Calculations on YNi2As2 (No. 129) with r2SCAN meta-GGA yield a volume of 15.9 Å³/atom. Calculations on Cu3AsTe4 (No. 8) with r2SCAN+rVV10 yield a volume of 26.1 Å³/atom. Calculations on In2Se2S (No. 160) with r2SCAN meta-GGA yield a shear modulus of 13 GPa and a Young's modulus of 34 GPa. With r2SCAN+rVV10, we obtain for a neutral Te vacancy defect (VTe) in TlY3Te2 (No. 71) a change of the net moment by a vacancy of 0.00 μB. With HSE06 hybrid DFT, we obtain for GaSiO3 (No. 162) a calculated band gap of 5.52 eV. With r2SCAN meta-GGA, we obtain for the Sr3SnH2(110) surface (No. 63) a surface energy of 0.71 J/m2. Calculations on pyrochlore Lu2V2O7 (No. 227) with r2SCAN+U+rVV10 yield a density of 7.77 g/cm³ and an energy above competing phases of 25 meV/atom. Calculations on the hexagonal ZnTiO3(10-14) surface with r2SCAN+rVV10 yield a surface energy of 1.13 J/m2. With r2SCAN+U, we obtain for LiCdVO4 (Cmcm) a formation energy of -2.18 eV/atom. With r2SCAN+U, we obtain for SrCaCo(PO4)2 (No. 2) a bulk modulus of 84 GPa. Experimentally, GeO2 (α) has a density of 6.239 g/cm³. Calculations on GeO2 (No. 12) with r2SCAN+U yield a density of 5.93 g/cm³ and an energy above competing phases of 46 meV/atom. With r2SCAN+rVV10, we obtain for Hf10In3Sb3 (P-62m) a shear modulus of 49 GPa and a Young's modulus of 131 GPa. With DD-r2SCANH with spin-orbit coupling, we obtain for CdInBr3 (No. 62) a calculated band gap of 3.52 eV. Calculations on CdSnGeAsP (No. 1) with r2SCAN+rVV10 yield a formation energy of -0.06 eV/atom. In the lab, K4P3 (Cmcm) shows a volume of 29.86 Å³/atom (diffraction). Calculations on K4P3 (No. 63) with r2SCAN meta-GGA yield a volume of 30.0 Å³/atom. With r2SCAN meta-GGA, we obtain for CrNi12Zn3 (No. 123) a volume of 11.0 Å³/atom. With HSE06+D3, we obtain for ordered ZnSiAs1.5P0.5 (No. 5) a net magnetic moment of 0.00 μB/atom. With r2SCAN meta-GGA, we obtain for chalcopyrite AgAlSe2 (No. 122) a formation energy of -0.74 eV/atom. With r2SCAN+rVV10, we obtain for rock-salt LuTe (No. 225) a formation energy of -1.26 eV/atom. Calculations on Pd4H3 (No. 166) with r2SCAN+rVV10 yield a net magnetic moment of 0.00 μB/atom. Calculations on Ba4CaMgSi8B4O28 (Cm) with PBE0 yield a volume of 13.1 Å³/atom. With r2SCAN meta-GGA, we obtain for HfCoSn (P-62c) (no spin) a density of 11.55 g/cm³, a cohesive energy of 5.14 eV/atom and a states at Fermi level of 0.459 per eV per atom. Measurements on PrZn (Pm-3m) find a volume of 24.72 Å³/atom (diffraction). Calculations on PrZn (No. 194) with r2SCAN+rVV10 yield a volume of 25.3 Å³/atom. With derived from r2SCAN, and from the RPA on the lowest face (on RPBE's orbitals, with r2SCAN's relaxation), we obtain for L12 Ni3Si a ratio of shear modulus times atomic spacing to surface energy by the RPA of 11.0. With HSE06 hybrid DFT, we obtain for Ba2(C3O3N3)(OCN) (No. 2) a calculated band gap of 6.04 eV. With r2SCAN meta-GGA, we obtain for Ba2InO3I (No. 129) a bulk modulus of 32 GPa. Calculations on Cu2SnSeS2 (No. 36) with r2SCAN meta-GGA yield a volume of 21.0 Å³/atom. With G0W0 with the Bethe-Salpeter equation (from r2SCAN), we obtain for CaMgS2 (No. 166) an energy of the lowest direct exciton by G0W0 and the Bethe-Salpeter equation of 5.27 eV and a calculated binding energy of the exciton that the optical gap counts of 0.27 eV. With r2SCAN meta-GGA, we obtain for the (110) surface of Ta2MoOs (Fm-3m) an adsorption energy of O by r2SCAN of -2.537 eV. With r2SCAN meta-GGA, we obtain for BiNb2O6 (No. 12) a magnetisation of 0.00 T, a size of the spin polarisation at Fermi level of 0.00 % and a lead of parallel spins over the best other order of -7 meV per magnetic atom. Calculations on Al8SnO14 (No. 26) with r2SCAN meta-GGA yield a net magnetic moment of 0.00 μB/atom. With DFT (PBEsol), we obtain for pyrite-type RhTe2 a net magnetic moment of 0.00 μB/atom.